Simulation summary

| compound | symmetry | method | magnetic moment [μ_B/atom] | measured |
|---|---|---|---|---|
| orthorhombic KCeThTe6 | Amm2 | r2SCAN+rVV10 | 0.0 | - |
| Cs3Y2PuSe6 | C2/m | r2SCAN+rVV10 | 0.4 | - |
| Ba4Sr5 | P63/mcm | DFT (r2SCAN) | 0.0 | - |
| hexagonal GdMgCu | P-62m | DFT (r2SCAN) | 2.7 | saturation moment per atom = 2.433 μB (powder, 3 K, vibrating-sample magnetometry at 80 kOe) |
| cubic VMn2Co | Fm-3m | DFT (r2SCAN) | 1.2 | - |
| monoclinic Na2GaCrO4 | P2/m | r2SCAN+U | 0.0 | - |
| hexagonal GdAgSn | P6_3mc | DFT (r2SCAN) | 0.0 | - |
| monoclinic Rb3MnO4 | C2 | r2SCAN+U | 0.2 | - |